{"formula": "trigonal Nb5SiC6", "sg": "P31m", "xc": "MACE-MPA-0 (machine-learned potential)", "G_VRH [GPa]": 65.55, "Hill Young's modulus E_H [GPa]": 179.4, "c11 [GPa]": 307.7, "c12 [GPa]": 232.3, "c13 [GPa]": 137.7, "c33 [GPa]": 420.7}
{"formula": "GeBi2Te4", "case": "2D slab, +1% biaxial strain in its plane", "xc": "PBE", "average nearest-neighbor distance [Å]": 3.047, "geometric thickness (center to center of the outermost atoms) [Å]": 11.22, "minimum first-shell coordination distance d_min of Te [Å]": 2.870, "largest Te–ligand distance in the first coordination shell [Å]": 3.345}
{"formula": "orthorhombic ordered In0.75Ga0.25", "sg": "Cmmm", "xc": "PBEsol", "bulk modulus B_0 [GPa]": 46}
{"formula": "TiSnSe4 (titanium tin selenide)", "case": "2D slab, +1% biaxial strain in its plane", "xc": "LDA (VWN)", "remark": "doubtful", "mean density of states in a window of roughly ±0.2 eV centred on E_F [states/eV per atom]": 0.221}
{"formula": "rhombohedral silver chromium diselenide (AgCrSe2)", "sg": "R3m", "case": "spins alternating (10-10) planes", "xc": "PBEsol", "crystal density [g/cm³]": 6.602, "average nearest-neighbor distance [Å]": 2.501}
{"formula": "Mn3Pt", "sg": "P63/mmc", "case": "+1.5% uniaxial strain along [1-100]", "xc": "PBE", "remark": "doubtful: it includes the strain energy of another functional's geometry", "E(ε) − E(0) [meV per atom]": -5.039}
{"formula": "monoclinic copper(II) pyrovanadate (Cu2V2O7)", "sg": "C2/m", "case": "+2.25% shear strain between [100] and [010]", "xc": "PBE+U", "theoretical electronic band gap [eV]": 1.85, "observed": "unstrained Cu2V2O7 (C2/c): band gap 2.22 eV (powder, diffuse reflectance)"}
{"formula": "WTeSe", "case": "2D slab, on the lattice of WTeS", "xc": "HSE06", "theoretical electronic band gap [eV]": 1.80}
{"formula": "monoclinic lead metagermanate (PbGeO3)", "sg": "Cm", "case": "-2% uniaxial strain along [100]", "xc": "LDA", "E(ε) − E(0) [meV per atom]": 1.183, "applied uniaxial stress (σ > 0 for tension) [GPa]": -0.942}
{"formula": "hexagonal TlGaSSe", "sg": "P-6m2", "case": "+1% uniaxial strain along [1-100]", "xc": "PBE+D3(BJ)", "E(ε) − E(0) [meV per atom]": 0.453, "applied uniaxial stress (σ > 0 for tension) [GPa]": 0.617}
{"formula": "eta-Hf3N2", "case": "+2% biaxial strain in the (0001) plane", "xc": "r²SCAN", "theoretical electronic band gap [eV]": 0.00}
{"formula": "B2 TiRh", "xc": "LDA", "remark": "doubtful: the cell is unstable against strain in DFT", "c11 [GPa]": 169.8, "c12 [GPa]": 248.4, "c44 [GPa]": 63.72}
{"formula": "tetragonal silicon dioxide (SiO2)", "sg": "I4_1/amd", "xc": "HSE06@PBE", "theoretical electronic band gap [eV]": 8.17, "observed": "SiO2 (phase not stated): band gap 9.0 eV (indirect)"}
{"formula": "hexagonal Rb3K3NiO4 (rubidium potassium nickel oxide)", "sg": "P6_3mc", "xc": "r²SCAN", "net magnetic moment μ [μB/atom]": 0.18}
{"formula": "trigonal Te", "sg": "P3121", "xc": "PBE", "frequency of the lowest Γ-point optical mode (negative values denote imaginary frequencies) [cm⁻¹]": 81.44}
{"formula": "Na2TaNbO6", "sg": "R-3", "case": "-3% uniaxial strain along [0001], other dimensions held", "xc": "PBE", "remark": "doubtful", "hole conductivity effective mass (directional harmonic mean) [m_0]": 3.438}